Calculated properties

formula & symmetry & system & method & cell volume per atom [Å3/atom] & experiment \\
\hline
Nb4N5 & I4/m & +0.75% uniaxial strain along [100] & DFT (r2SCAN) & 11.3 & unstrained Nb4N5 (I4/m): volume = 11.28 Å³/atom (diffraction) \\
tetragonal CrNi2Ag & P4/mmm & at 10 GPa & BLYP & 12.6 & - \\
rhombohedral PbSc2SnO6 & R3 & - & MACE-MPA-0 (machine-learned potential) & 13.5 & - \\
cubic ScIrCoGa & F-43m & - & DFT (PBEsol) & 13.9 & - \\
tetragonal LaAgAu2 & I4/mmm & - & PET-OMat-S (machine-learned potential) & 23.0 & - \\
orthorhombic VMoIrCu & Pmmm & - & hybrid DFT (HSE06) & 13.4 & - \\
cubic NbC & - & +1% biaxial strain in the (110) plane & DFT (r2SCAN) & 11.4 & unstrained NbC (Fm-3m): volume = 11.16 Å³/atom (diffraction) \\
orthorhombic W2V3 & Fmmm & - & DFT (PBEsol) & 14.1 & - \\
orthorhombic ordered Sr0.5Ca0.5TiO3 & Pmc2_1 & - & SevenNet-0 (machine-learned potential) & 12.0 & - \\
NiAs-type TiSe & - & -2% biaxial strain in the (11-20) plane & DFT (PBEsol) & 16.2 & unstrained TiSe (P63/mmc): volume = 17.06 Å³/atom (diffraction) \\
orthorhombic ordered ZrSi0.25Ge0.75Te0.5Se0.5 & Fmm2 & - & hybrid DFT (HSE06) & 20.6 & - \\
tetragonal ZrZnAl2 & P4/mmm & at 1.5 GPa & hybrid DFT (HSE06) & 16.6 & - \\
cubic Ta3Ru & Fm-3m & - & vdW-DF-cx & 16.4 & - \\
cubic ScZrRuFe & F-43m & -0.75% biaxial strain in the (001) plane & PET-OMat-S (machine-learned potential) & 16.1 & - \\
trigonal Sn2GeSe3 & P3m1 & - & DFT (LDA) & 24.2 & - \\
orthorhombic Sb2OS2 & Cmc2_1 & - & DFT (LDA) & 20.3 & Sb2OS2 (P-1): volume = 22.01 Å³/atom (diffraction) \\